Computed values

Q: What does GGA-PBEsol give for a (110)-oriented Co₂FeAl surface [Fm3̄m, no. 225] (4.0 Å film)?
A: The D(E) averaged from about 0.2 eV below to about 0.2 eV above E_F is 1.054 states/eV per atom, the spin polarization P close to the Fermi level is -49.99 % and the largest atomic spin magnetic moment is 2.600 μ_B.

Experiment gives Cs2PtBr6 (Fm-3m) an optical gap of 1.88 eV (powder).
Task: estimate the HSE result for vacancy-ordered double perovskite Cs₂PtBr₆.
Answer: calculated largest eigenvalue gap in the neighborhood of the Fermi level 2.399 eV and calculated occupied-unoccupied gap 2.399 eV

Task: estimate the MACE-MPA-0 (machine-learned potential) result for TiCrSe2 [P-3m1].
Answer: volume 18 Å³/atom

Experiment gives the (001) surface of TiO2 (P42/mnm) an ionisation energy of 7.36 eV (single crystal, (001) face, photoelectron spectroscopy).
Task: estimate the PW91 result for the (001) facet of rutile (TiO₂) (4.4 Å film).
Answer: ionization potential (IP) 5.2 eV

Q: What does HSE06@PBE give for a (001)-oriented KNa₂AuO₂ surface [Pnnm, no. 58] (4.0 Å film)?
A: The ionization potential (IP) is 3.4 eV.

Q: What does LDA give for a sheet of SbAsP2 [P1] (1 layer) (remark: doubtful)?
A: The electron affinity (EA) is 3.6 eV.

Task: estimate the GGA-PBE result for the (010) surface of KScBr4 [Cmmm] (10.6 Å film).
Answer: electron affinity (EA) 4.3 eV

Task: estimate the r²SCAN result for a (112̄0)-oriented B4 MgSe surface (10.5 Å film).
Answer: ionization potential (IP) 6.5 eV

Task: estimate the PBE0@PBE result for a (111)-oriented Cs₂SnI₆ surface [Fm3̄m, no. 225] (20.9 Å film).
Answer: calculated E_gap 1.8 eV

Q: What does GGA-PBE give for HfVO4 [P21/m]?
A: The E_form is -2.9 eV per atom.

Q: What does GGA-PBEsol give for a (001)-oriented rocksalt LiBr surface [Fm3̄m, no. 225] (16.5 Å film)?
A: The electron affinity (EA) is 1.7 eV.

Q: What does LDA give for YScInN₃ [P3m1, no. 156]?
A: The calculated largest eigenvalue gap in the neighborhood of the Fermi level is 1.062 eV and the calculated occupied-unoccupied gap is 1.062 eV.

Q: What does r²SCAN+SOC give for a 2D form of ordered Zr₀.₅Ti₀.₅Se₂ (remark: doubtful: it includes the strain energy of another functional's geometry)?
A: The E_form is -1.4 eV per atom.

Task: estimate the GGA-PBE result for a (101̄0)-oriented Li₃Al₂GaO₆ surface [P31m, no. 157] (9.3 Å film).
Answer: mean nearest-neighbor separation 1.782 Å, distance between the top and bottom atomic planes of the slab 8.241 Å and minimum distance between any two atoms 1.666 Å

Q: What does GGA-PBE give for a 2D form of ordered Bi₂Te₂.₅S₀.₅ (remark: doubtful)?
A: The ionization potential (IP) is 5.4 eV.

Experimentally, FeCo (Pm-3m) has a volume of 11.66 Å³/atom (diffraction).
Q: What does GGA-PBEsol give for CsCl-type FeCo?
A: The volume is 11 Å³/atom.